B20 chromium monogermanide, (001) face, 9.4 Å thick film by DFT-LDA (remark: doubtful) → magnetic moment per atom 0.3 Bohr magnetons per atom
MnCo2Bi3S6 [C2/m] by r²SCAN → magnetic moment per atom 0.3 Bohr magnetons per atom
monoclinic ferrous pyrophosphate [#12], (010) face, 11.9 Å thick film by GGA-PBEsol → magnetic moment per atom 0.7 Bohr magnetons per atom
monoclinic Co3Ru2 [#12], (100) face, 10.9 Å thick film by mBEEF → magnetic moment per atom 1.5 Bohr magnetons per atom
Al4Ir2Mn, slab model of the (0001) surface, ~13 Å thick, indexed on the ordered crystal's axes, outermost Al replaced by Sn by r²SCAN → magnetic moment per atom 0.5 Bohr magnetons per atom
orthorhombic Ga3Fe12Ge [#44] by GGA-PBEsol → magnetic moment per atom 1.6 Bohr magnetons per atom
trigonal Pd2Co3Fe [#164] by HSE → magnetic moment per atom 1.6 Bohr magnetons per atom
trigonal Cu4NiCo [#156], (11-20) face, 7.5 Å thick film by HSE → magnetic moment per atom 0.5 Bohr magnetons per atom
orthorhombic AlFe2Zr [#71] by OFR2 → magnetic moment per atom 0.2 Bohr magnetons per atom
PrCuSb2 [P4/nmm] by HSE → magnetic moment per atom 0.5 Bohr magnetons per atom [experiment: saturation moment per atom = 0.35 μB (layered tetragonal, single crystal, in a saturating field, along c, 3 K, SQUID magnetisation)]
trigonal Al2Ir3Mn [#164], (10-10) face, 3.7 Å thick film by optB88-vdW → magnetic moment per atom 0.5 Bohr magnetons per atom
rhombohedral AlCo2Fe2 [#166], (0001) face, 4.1 Å thick film by GGA-PBEsol → magnetic moment per atom 1.6 Bohr magnetons per atom
monoclinic Cu7Pt4Co [#10] by HSE → magnetic moment per atom 0.2 Bohr magnetons per atom
Fe2Zr3Si4, (010) film, about 8 Å thick (on the ordered crystal's own axes) by HSE → magnetic moment per atom 0.5 Bohr magnetons per atom
trigonal Ni7Co2 [#162], (11-20) face, 6.4 Å thick film by HSE12 (remark: doubtful: the run may have ended in a false, metastable or unconverged electronic or spin state) → magnetic moment per atom 1.1 Bohr magnetons per atom
tetragonal FeCaO2 [#123] by r²SCAN → magnetic moment per atom 1.0 Bohr magnetons per atom
monoclinic Co2Ir3Ru2 [#12], (100) face, 13.0 Å thick film by r2SCAN+rVV10 → magnetic moment per atom 0.6 Bohr magnetons per atom
Cs2NaCrF6 [Fm-3m], (110) surface, 12.2 Å film by LDA+U → magnetic moment per atom 0.3 Bohr magnetons per atom
tetragonal MnMgSe2 [#115] by GGA-PBEsol → magnetic moment per atom 1.2 Bohr magnetons per atom
CoRe2O8 [P-3m1], sheet, 1 layer by r2SCAN+rVV10 → magnetic moment per atom 0.3 Bohr magnetons per atom
tetragonal Ag3NiHf2 [#99] by AM05 → magnetic moment per atom 0.0 Bohr magnetons per atom
monoclinic MnMgF4 [#15] by vdW-DF2 → magnetic moment per atom 0.8 Bohr magnetons per atom
tetragonal Ni3Mn [#139], (100) face, 8.8 Å thick film by r²SCAN → magnetic moment per atom 1.5 Bohr magnetons per atom
RuCo6 [R-3], (10-11) surface, 12.4 Å film by r²SCAN → magnetic moment per atom 1.8 Bohr magnetons per atom
hexagonal BiTiSe2 [#187] by HSE → magnetic moment per atom 0.2 Bohr magnetons per atom
V2TiC2, slab model of the (11-20) surface, ~7 Å thick, indexed on the ordered crystal's axes, outermost Ti replaced by Zr by r²SCAN → magnetic moment per atom 0.2 Bohr magnetons per atom
orthorhombic CoMn5 [#65], (100) face, 7.0 Å thick film by DFT-LDA (remark: doubtful) → magnetic moment per atom 1.2 Bohr magnetons per atom
monoclinic CrUO4 [#14], (001) face, 10.7 Å thick film by PBEsol+U → magnetic moment per atom 0.7 Bohr magnetons per atom
trigonal MnTlSbI6 [#149], (11-20) face, 15.0 Å thick film by HISS → magnetic moment per atom 0.6 Bohr magnetons per atom
monoclinic MnSnAgTe3 [#11], (010) face, 8.1 Å thick film by HSE → magnetic moment per atom 0.7 Bohr magnetons per atom
GaVO2, slab model of the (11-20) surface, ~8 Å thick, indexed on the ordered crystal's axes, outermost Ga replaced by In by HSE (remark: doubtful) → magnetic moment per atom 0.1 Bohr magnetons per atom
orthorhombic VAgRb2Se4 [#70], (100) face, 5.9 Å thick film by r²SCAN → magnetic moment per atom 0.1 Bohr magnetons per atom